Simulation summary

Q: What does r²SCAN+rVV10 give for the point defect H_{i} in BaBi4Te4 in P-3m1, No. 164 (remark: in a cell of 27 atoms)?
A: The relaxation volume of one H interstitial is -2.7 Å^3.

Task: estimate the r2SCAN meta-GGA result for VN in P63/mmc.
Answer: cell volume per atom 8.4 A^3/atom
When VN (Fm-3m) is measured, the volume is 8.82 Å³/atom (293 K, diffraction).